DFT results

1. SnRu₄MnMo₂ [P4/mmm]: r2SCAN heat of formation -0.04 eV atom⁻¹
2. FeMnSiN₃ [C2]: r2SCAN heat of formation -0.72 eV atom⁻¹
3. TlSb₂O₆ [P3̄1m]: r2SCAN heat of formation -1.34 eV atom⁻¹
4. BePb₂F₆ [P3̄m1]: HSE06 heat of formation -2.57 eV atom⁻¹
5. Bi₂Ca₄O [I4/mmm]: r2SCAN heat of formation -1.73 eV atom⁻¹
6. Os₂Re₅B₄ [R3̄m]: r2SCAN heat of formation -0.24 eV atom⁻¹
7. brownmillerite-type Fe₂Sr₂O₅ [Ima2]: r2SCAN heat of formation -2.39 eV atom⁻¹; vs lab value: formation enthalpy -509.6 kcal/mol, or -2.455 eV/atom (298 K)
8. MgNaSb [P6₃mc]: r2SCAN heat of formation -0.60 eV atom⁻¹
9. perovskite VSrO₃: r²SCAN+U heat of formation -2.94 eV atom⁻¹
10. ThCeC [P4/nmm]: r2SCAN heat of formation -0.25 eV atom⁻¹
11. Ca₄SrO₅ [I4/m]: HSE06 heat of formation -2.93 eV atom⁻¹
12. Hf₂YbCaO₆ [Pmn2₁]: r²SCANh heat of formation -3.66 eV atom⁻¹
13. MoYBO₆ [P2₁]: r²SCAN+rVV10 heat of formation -2.83 eV atom⁻¹
14. YTa2 [Fd-3m]: PBE heat of formation 0.27 eV atom⁻¹
15. MoBa₃O₆ [I4/m]: r2SCAN heat of formation -2.77 eV atom⁻¹
16. GaTeI [P2₁/c]: PBE heat of formation -0.44 eV atom⁻¹
17. PdK₄Se₅ [Pmma]: r²SCAN+rVV10 heat of formation -0.97 eV atom⁻¹
18. Ni₂SeS [P6̄m2]: r2SCAN heat of formation -0.40 eV atom⁻¹
19. CdZnNI [Pnma]: r2SCAN heat of formation -0.24 eV atom⁻¹
20. ReTeS [F4̄3m]: PBE heat of formation -0.38 eV atom⁻¹
21. FeTi₄B₇ [Pmm2]: r2SCAN heat of formation -0.86 eV atom⁻¹
22. InCsH₂ [Cmcm], ISPIN = 1: r2SCAN heat of formation -0.26 eV atom⁻¹
23. MoTe2 [Pmn21]: r²SCAN+rVV10 heat of formation -0.29 eV atom⁻¹; vs lab value: MoTe2 (P21/m): formation enthalpy -84 kJ/mol, or -0.2902 eV/atom (powder, 298.15 K, quoted from O'Hare and Hope)
24. Ag3F2 [C2/m]: HSE06 heat of formation -0.89 eV atom⁻¹